Simulation summary

Hg3 Pb1 Se1 Te3 [P4/mmm, no. 123], external pressure of 4.5 GPa by DFT (PBEsol) -> dilatation ΔV/V -6.694 %
half-Heusler lithium zinc nitride by DFT (PBEsol) -> V/N 9.6 Å^3/atom [measured: volume 9.67 Å³/atom (diffraction)]
Hf1 S1 Se1 [P2/m, no. 10], uniaxially strained by +0.5% along [001] by HSE06@PBE -> computed E_g^dir 1.465 eV
tausonite (strontium titanate) by GW (G₀W₀@PBE) -> computed E_g^dir 3.676 eV [measured: smallest direct gap 3.75 eV (cubic perovskite, Γ-Γ)]